WZnO₄ (F4̄3m, no. 216) was studied in PBEsol, where its incompressibility equals 67 GPa. As measured, WZnO4 (P2/c) has a bulk modulus of 153 GPa (ultrasonic velocities).
Within rSCAN, rock-salt AlN is found to have an incompressibility of 280 GPa. In the lab, it shows a bulk modulus of 295 GPa (powder, diamond anvil cell equation of state).
Within MACE-MPA-0 (machine-learned potential), Mg₂Pb₃S₄Se (R3m, no. 160) is found to have an incompressibility of 55 GPa.
NbTa₂PN₂ (Pm, no. 6) was studied in MACE-MPA-0 (machine-learned potential), where its incompressibility equals 161 GPa.
BiNaRb₂F₆ (P4/mmm, no. 123) was studied in PET-MAD-S 1.6 (machine-learned potential), where its incompressibility equals 38 GPa.
AlInAsSb (R3m, no. 160) was studied in PBE, where its incompressibility equals 48 GPa.
Th2Ag (I4/mcm) was studied in PET-OMat-S (machine-learned potential), where its incompressibility equals 71 GPa.
Within MACE-MPA-0 (machine-learned potential), WCr₃Sb₄ (P2/m, no. 10) (remark: doubtful: it relaxed to a cell whose proportions differ from the given one's by over 8%) is found to have an incompressibility of 76 GPa.